First-principles data

r2SCAN run on W2TaN in P4/nmm, tetragonal finished: bulk modulus B0 = 334 GPa
r2SCAN run on Mo4TcSiB2 in Fmm2 finished: bulk modulus B0 = 286 GPa
r2SCAN run on Zn3LaCaNaO6 in P212121, orthorhombic finished: bulk modulus B0 = 76 GPa
r2SCAN run on Hf2MgLuN4 in Imma, orthorhombic finished: bulk modulus B0 = 218 GPa
r2SCAN run on Nb2CeCaO8 in C2, monoclinic finished: bulk modulus B0 = 133 GPa
r2SCAN run on YLa3O6 in R-3, rhombohedral finished: bulk modulus B0 = 125 GPa
r2SCAN run on LiO in C2/m finished: bulk modulus B0 = 64 GPa; vs experiment: LiO (P63/mmc): bulk modulus 94.77 GPa (powder, synchrotron XRD in a diamond anvil cell to 57 GPa)
r²SCAN+rVV10 run on PbPoSe3 in R3m, rhombohedral finished: bulk modulus B0 = 33 GPa
PBEsol run on Sc4AlN4 in I4/mmm finished: bulk modulus B0 = 189 GPa
r2SCAN run on SiB4CP4 in R3m, rhombohedral finished: bulk modulus B0 = 177 GPa
r²SCAN+U run on CrTaO4 in P2/m finished: bulk modulus B0 = 168 GPa; vs experiment: CrTaO4 (alloy, P42/mnm): bulk modulus 181 GPa
r²SCAN+rVV10 run on ordered Cs2Si2Te1.5Se3.5 in Cc, monoclinic finished: bulk modulus B0 = 13 GPa
r2SCAN run on ordered ZnSe0.5S0.5 in R3m, rhombohedral finished: bulk modulus B0 = 71 GPa
r²SCAN+rVV10 run on GaCdAsS in R3m, rhombohedral finished: bulk modulus B0 = 68 GPa
r2SCAN run on Nb16Ca12Ba3RbO48 in Pm, monoclinic finished: bulk modulus B0 = 175 GPa
LDA run on LaRuRh2Si2 in Imma finished: bulk modulus B0 = 191 GPa